Simulation summary

Task: estimate the SevenNet-l3i5 (machine-learned potential) result for LiAgGa2S4 (I-42m) (+2.4% biaxial strain parallel to (001)).
Answer: lowest ω_opt(Γ) (< 0 if imaginary) 62.97 1/cm

Q: What does DFT-PBEsol give for Na2SiSeO6 (R3) (+2.25% biaxial strain in (11-20), no Poisson relaxation)?
A: The lowest ω_opt(Γ) (< 0 if imaginary) is 177.6 1/cm, the average ε∞ is 3.334 and the polarization-averaged long-wavelength refractive index is 1.826.

Q: What does DFT-r2SCAN give for gamma-triphosphorus pentanitride (P = 4 GPa)?
A: The lowest ω_opt(Γ) (< 0 if imaginary) is 270.3 1/cm, the orientation-averaged phonon thermal conductivity at 300 K is 100.4 W/m-K and the directionally averaged lattice thermal conductivity at 300 K without isotope scattering is 100.7 W/m-K.

Q: What does DFT-HSE06 give for Zn3CdSn8 (Pm-3m) (remark: doubtful: differences from other cells or methods may come from unequal k-meshes, smearings or other settings)?
A: The lowest ω_opt(Γ) (< 0 if imaginary) is 42.21 1/cm.

Task: estimate the PET-MAD-S 1.6 (machine-learned potential) result for Ge4Sn2S4TeSe (Cm) (-0.5% biaxial strain parallel to (001)) (remark: doubtful: it relaxed to a cell whose proportions differ from the given one's by over 8%).
Answer: lowest ω_opt(Γ) (< 0 if imaginary) 45.39 1/cm

Task: estimate the rigid-ion Morse (force field) result for tricalcium silicate (P-43m).
Answer: lowest ω_opt(Γ) (< 0 if imaginary) 129.0 1/cm

Q: What does DFT-PBEsol give for LuPd2Sn (Fm-3m) (shear strain of +0.75% between the [001] and [110] directions)?
A: The lowest ω_opt(Γ) (< 0 if imaginary) is 76.10 1/cm, the electron-phonon coupling constant λ is 0.768 and the electron mean free path (EMFP) at 300 K is 4.022 nm.
Experimentally, unstrained LuPd2Sn (Fm-3m) has an electron–phonon coupling constant of 0.58 (polycrystal, by McMillan's formula, inverted McMillan formula from Tc and the Debye temperature).

Task: estimate the rVV10 result for Ti2PdTe3Se3 (R3).
Answer: lowest ω_opt(Γ) (< 0 if imaginary) 32.71 1/cm

Q: What does DFT (LDA) give for YCu2Si2 (I4/mmm)?
A: The lowest ω_opt(Γ) (< 0 if imaginary) is 118.0 1/cm.

Q: What does PET-OMat-S (machine-learned potential) give for CoPdCu2N (P4/mmm) (-1.5% biaxial strain in the (001) plane)?
A: The lowest ω_opt(Γ) (< 0 if imaginary) is 127.2 1/cm.

Task: estimate the PET-OMAD-S (machine-learned potential) result for TaTiMoP3 (R3).
Answer: lowest ω_opt(Γ) (< 0 if imaginary) 168.5 1/cm

Q: What does DFT-r2SCAN give for Hf2WGa3 (R-3m) (in the unit cell of Hf2WAl3)?
A: The lowest ω_opt(Γ) (< 0 if imaginary) is 73.22 1/cm.